Computed values

* Mg7Ga (space group Fm-3m, No. 225): PET-MAD-S 1.6 (machine-learned potential) V/N 21.7 Å^3/atom
* GaGeP (space group P3m1, No. 156): PBEsol0 V/N 20.7 Å^3/atom
* Sc2PdZn (space group P4/mmm): BEEF-vdW V/N 18.7 Å^3/atom
* La4CuGa (space group P4/mmm): HSE03 (remark: doubtful: it relaxed to a cell whose proportions differ from the given one's by over 8%) V/N 30.9 Å^3/atom
* AuTlI2Br2 (space group C2/c, No. 15): vdW-DF-C09 V/N 32.9 Å^3/atom
* AgZn2InO4 (space group I-42m, No. 121), [110] axis strained uniaxially by -2%: r²SCAN V/N 13.7 Å^3/atom
* C54 TiGe2 (space group Fddd, No. 70), (100) biaxial strain, ε = -1%: LDA V/N 15.0 Å^3/atom; vs measured: unstrained TiGe2 (Fddd): volume = 15.97 Å³/atom (diffraction)
* Ba4GeP (space group P4/mmm): OFR2 V/N 38.7 Å^3/atom